Simulation summary

1. tetragonal Ca2SnGeF8 (P4mm, no. 99): r2SCAN+SOC (remark: doubtful: it includes the strain energy of another functional's geometry) formation energy per atom -3.17 eV/atom
2. hexagonal ordered W0.5Mo0.5O2 (P-6m2, no. 187): PET-OMat-S+D3(BJ) (machine-learned potential) shear modulus (VRH average) 62.17 GPa, VRH Young's modulus 161.6 GPa, c11 543.8 GPa, c12 198.9 GPa, c13 7.84 GPa, c33 111.5 GPa
3. trigonal Ga3B3N5As (P3m1, no. 156): rev-vdW-DF2 atomic volume 10.1 Å3/atom
4. beta-zirconium: rev-vdW-DF2 electronic DOS in a window of about ±0.2 eV centered on the Fermi energy 1.836 states/eV per atom, avg. Fermi velocity v_F 4.022 10⁵ m/s
5. monoclinic ordered NbAs0.5P0.5 (Cm, no. 8): r²SCAN atomic volume 16.7 Å3/atom
6. monoclinic lutetium pyrosilicate (P21/m, no. 11): r²SCAN (remark: doubtful) hole conductivity effective mass (directional harmonic mean) 2.109 m_0
7. t-zirconium dioxide, under uniaxial strain of -0.75% in the [110] direction: GGA-PBEsol atomic volume 11.0 Å3/atom [measured: unstrained ZrO2 (P42/nmc): volume = 11.16 Å³/atom (diffraction)]
8. monoclinic Mn2SiMoO7 (Cm, no. 8): GGA-PBEsol average nearest-neighbor distance at the 4-coordinate Si site 1.644 angstrom
9. orthorhombic intermetallic AuCuSn8 (C222, no. 21), under uniaxial strain of -1% in the [010] direction: GGA-PBE (remark: doubtful: the k-mesh, or the interpolation on it, may be too coarse) unit-cell edge length a 6.676 angstrom, unit cell dimension c 6.550 angstrom, calculated density 7.920 g/cc, mean nearest-neighbour distance 2.820 angstrom, shortest Sn nearest-neighbour distance 2.800 angstrom, distance from Sn to its farthest first-shell neighbor 3.117 angstrom
10. rhombohedral antimony, under uniaxial strain of -1% in the [11-20] direction: GGA-PBE (remark: doubtful: the average over energy may be far from the value at the Fermi level itself, and can even change the other way) electronic DOS in a window of about ±0.2 eV centered on the Fermi energy 0.069 states/eV per atom
11. hexagonal Na2AlBC2 (P-6m2, no. 187), at 6 gigapascals: GGA-PBEsol volume strain ε_V -6.643 %
12. BaAl2HfO6 (Imm2): AM05 (remark: doubtful: it includes the strain energy of another functional's geometry) formation energy per atom -3.11 eV/atom
13. trigonal HfSSe (P-3m1, no. 164): optB88-vdW calculated E_gap 0.45 eV
14. orthorhombic AlB3P4 (Imm2, no. 44): PBE0@PBE calculated E_gap 1.29 eV
15. tetragonal NaPtGe3 (sodium platinum germanide) (I4mm, no. 107): GGA-PBEsol formation energy per atom -0.28 eV/atom
16. cubic lead(II) selenide (Fm-3m, no. 225), lattice fixed to that of SnSe: GGA-PBEsol mean nearest-neighbour distance 2.969 angstrom, average nearest-neighbor distance at the 6-coordinate Pb site 2.969 angstrom
17. SnCdO2 (P4mm), at 3 GPa: rev-vdW-DF2 (remark: doubtful: the average over energy may be far from the value at the Fermi level itself, and can even change the other way) electronic DOS in a window of about ±0.4 eV centered on the Fermi energy 0.307 states/eV per atom
18. AlB3N3As (P3m1): GFN1-xTB (tight binding) (remark: without LO-TO splitting) highest optical phonon frequency at Γ 905 cm-1
19. monoclinic Ga2NAs (Cm, no. 8), (001) in-plane biaxial strain of -0.5%: MACE-MPA-0 (machine-learned potential) E_strain 0.251 meV per atom, mean in-plane stress σ_∥ (positive = tensile) -0.468 GPa
20. rhombohedral NaAgClBr (R3m, no. 160), (0001) in-plane biaxial strain of +1%: PBE+D3 calculated E_gap 2.46 eV
21. rhombohedral Mn2Co4SnSb (manganese cobalt tin antimonide) (R-3m, no. 166): GGA-PBE largest on-site spin moment 3.187 μ_B
22. ZnCdIn4Se8 (C2), +0.5% uniaxial strain along [001]: GGA-PBEsol hole conductivity effective mass (directional harmonic mean) 0.224 m_0, E_strain 0.079 meV per atom, uniaxial stress (tension positive) 0.229 GPa
23. monoclinic Zr2SiN4 (Cc, no. 9): SevenNet-0 (machine-learned potential) formation energy per atom -1.27 eV/atom
24. monoclinic In2Ga2P3Sb (Pm, no. 6): PBE+D3(BJ) (remark: doubtful: it includes the strain energy of another functional's geometry) formation energy per atom -0.17 eV/atom